Calculated properties

- CrB-type HfAl: r²SCAN formation energy from the elements -0.45 eV per atom [experimental value: formation enthalpy = -0.4135 eV/atom (direct synthesis calorimetry)]